First-principles data

With PBE, we obtain for monoclinic Cr3Se4 a cell parameter a of 13.33 angstrom, a lattice parameter b of 3.673 angstrom, a c-axis lattice parameter of 6.432 angstrom, a density of 5.597 g cm⁻³, a mean nearest-neighbour distance of 2.548 angstrom and a conventional unit cell angle β of 117.2 deg. In the lab, it shows b = 3.607 Å (diffraction, on the paper's own axes) and a density of 5.818 g/cm³ (monoclinic, NiAs-related, X-ray density, X-ray diffraction).